compound & space group & case & lab value & method & remark & result \\
\hline
tetragonal ScZr$_3$Rh$_{12}$ & P4/mmm & neutral antisite Zr on the Rh sublattice (site 4 of 5), 32-atom cell, from the pure elements & - & DFT-r2SCAN & - & formation energy -0.36 eV \\
rhombohedral FeCo$_2$Ni$_2$ & R3m & - & - & MEAM (force field) & - & shear modulus (Hill average) 82.94 GPa; Young's modulus (Hill average) 219.7 GPa; elastic constant C11 330.5 GPa; elastic constant C12 146.7 GPa; elastic constant C13 143.5 GPa; elastic constant C33 352.5 GPa \\
(001)-oriented monoclinic Mo$_2$As$_3$ surface & P2$_1$/m & 8.6 Å film & - & DFT-HSE06 & doubtful: it includes the strain energy of another functional's geometry & surface energy 1.48 J/m2 \\
orthorhombic Ba$_2$Ta$_2$O$_7$ & Cmcm & neutral Ba vacancy (6-fold site), 44-atom cell, from the pure elements & - & DFT-HSE06 & doubtful: it includes the strain energy of another functional's geometry & formation energy 11.45 eV \\
rhombohedral Zr$_4$Ru & R$\bar{3}$m & - & - & DFT-PBEsol & - & volume 19.8 Å³/atom \\
(010)-oriented orthorhombic YSc$_2$PtGa$_3$Ge$_2$ surface & Amm2 & 17.8 Å film & - & DFT-PBEsol & - & density of states within about 0.2 eV of the Fermi level 0.347 states/eV per atom \\
(100)-oriented tetragonal SrAuCuGe$_2$ surface & I$\bar{4}$m2 & 10.9 Å film & - & DFT-HSE06 & doubtful: it includes the strain energy of another functional's geometry & surface energy 0.94 J/m2 \\
(100)-oriented tetragonal BaAg$_2$Al$_2$ surface & P4/nmm & 4.6 Å film & - & DFT-r2SCAN & - & surface energy 0.75 J/m2 \\
AuCu3Al2 & C2/c & Pt substituting for Au, 1 in 8 & - & r²SCAN+D3(BJ)-ATM & - & density of states within about 0.4 eV of the Fermi level 0.201 states/eV per atom \\
hexagonal MgCuSb & P6$_3$mc & - & - & PET-OMat-S (machine-learned potential) & without LO-TO splitting & highest zone-center phonon frequency 220 cm-1 \\
InGaS2 & I4/mcm & - & - & MACE-MPA-0 (machine-learned potential) & - & volume 25.1 Å³/atom \\
orthorhombic Ti$_4$Cu$_2$Al$_3$Pt & Amm2 & - & - & PET-OMat-S (machine-learned potential) & - & transverse speed of sound in a polycrystal 2.787 km/s; elastic Debye temperature 376.6 K \\
(11$\bar{2}$0)-oriented rhombohedral LaYPS surface & R3m & 4.0 Å film & - & HSEsol+SOC & - & work function 2.45 eV \\
tetragonal CsK$_2$Br$_3$ & I4/mmm & - & - & HSEsol & - & elastic constant C44 4.12 GPa; Poisson's ratio (Hill average) 0.288; longitudinal speed of sound in a polycrystal 2.724 km/s; transverse speed of sound in a polycrystal 1.486 km/s; elastic Debye temperature 144.6 K \\
monoclinic Mg$_2$Cd$_3$SSe$_4$ & Cm & neutral S self-interstitial, 30-atom cell, from the pure elements & - & DFT-r2SCAN & - & formation energy 1.03 eV \\
tetragonal LaZn$_2$Al$_2$ & I4/mmm & neutral antisite Zn on the La sublattice, 25-atom cell, from the pure elements & - & DFT-r2SCAN & doubtful: it includes the strain energy of another functional's geometry & formation energy 3.99 eV \\
indium(III) antimonide-IV & Cmcm & - & InSb (F-43m): volume 33.98 Å³/atom (diffraction) & DFT-HSE06 & - & volume 28.1 Å³/atom \\
cubic In$_3$P$_2$O$_8$ & I$\bar{4}$3d & - & - & M05-2X & - & computed widest gap near the Fermi level 7.344 eV; computed gap between filled and empty levels 7.344 eV \\
trigonal In$_4$GaAl$_3$N$_8$ & P3m1 & Sn-for-Al substitution (site 3 of 3), 1 in 9 & - & PET-OMat-S (machine-learned potential) & - & substitution energy 3.05 eV \\
trigonal BiSb$_5$Se$_9$ & P31m & - & - & HSE06+D3 & - & energy of mixing from Bi2Se3 and Sb2Se3 in the P-3m1 structure -1.162 meV/atom \\
A15 V$_3$Ir & - & - & - & MS1 & - & density of states within about 0.4 eV of the Fermi level 0.668 states/eV per atom \\
(110)-oriented tetragonal RhPtNi$_2$ surface & P4mm & 5.7 Å film & - & DFT-PBEsol & - & work function 5.26 eV \\
orthorhombic Pd$_{13}$Au$_3$ & Amm2 & Li-for-Pd substitution (site 1 of 7), 1 in 26 & - & DFT-r2SCAN & - & density of states within about 0.4 eV of the Fermi level 1.331 states/eV per atom \\
monoclinic NbSn$_2$PtS$_8$ & P2/m & - & - & PET-OMat-S (machine-learned potential) & doubtful: it includes the strain energy of another functional's geometry & formation energy -0.46 eV/atom \\